Computed values

crystal	space group	case	method	theoretical lowest direct bandgap [eV]	measured
(110) Ge2N2O surface	Cmc2_1, no. 36	19.7 Å slab	RPBE	2.252	-
cubic diamond (carbon)	-	(110) surface, film thickness: 18.9 Å, termination: H	HSE06@PBE	2.678	bulk C (diamond, Fd-3m): smallest direct gap 7.3 eV (Γ25'v to Γ15c)
(010) ordered Mg0.5Zn0.5O surface	Pmc2_1, no. 26	16.8 Å slab	HSE06@PBE	3.435	Mg0.5Zn0.5O (alloy, P63mc): band gap 4.5 eV (film)
ordered Cs3OI0.5Cl0.5	P-6m2, no. 187	-	PBE	1.717	-
(001) ordered Ge0.5Si0.5O2 surface	P2_1, no. 4	7.1 Å slab	optB88-vdW	2.719	-
(10-10) wurtzite magnesia surface	P6_3mc, no. 186	11.4 Å slab	HSE06@PBE	4.637	bulk MgO (rock-salt, Fm-3m): band gap 7.8 eV (approximate)
zinc-blende Si0.5Ge0.5	F-43m, no. 216	-	PBE	1.310	-
Ga5P2As3	R3m	(11-20) surface, 3.9 Å film	r²SCAN	2.221	bulk GaAs0.6P0.4 (alloy, F-43m): band gap 1.91 eV (300 K)
(100) InGaAlAs3 surface	Imm2, no. 44	6.2 Å slab	LDA	0.672	-
BaPbSn2S4	C2/m	-	PBE0@PBE	1.848	-
(11-20) AlBN2 surface	R3m, no. 160	4.3 Å slab	LDA	0.879	-
(010) germanium diselenide surface	Fdd2, no. 43	21.6 Å slab	LDA	1.309	bulk GeSe2 (P21/c): band gap 2.5 eV (crystalline)